With r²SCAN+rVV10, we obtain for PdScTe2Br in C2/m (no spin) an average volume per atom of 27.5 A^3/atom.
With DFT (r2SCAN), we obtain for Ru<sub>8</sub>VSi<sub>7</sub> in Pm-3m, No. 221 an average volume per atom of 12.5 A^3/atom.
Experimentally, SnTiCo2 (Fm-3m) has a formation enthalpy of -154 kJ/mol, or -0.398 eV/atom (powder, 298 K, high-temperature direct synthesis calorimetry). Calculations on Heusler SnTiCo<sub>2</sub> in Fm-3m, No. 225 with DFT (r2SCAN) yield an E<sub>form</sub> of -0.37 eV atom⁻¹.
With DFT (r2SCAN), we obtain for WSnRaO<sub>6</sub> in P4<sub>1</sub>, No. 76 an average volume per atom of 14.9 A^3/atom.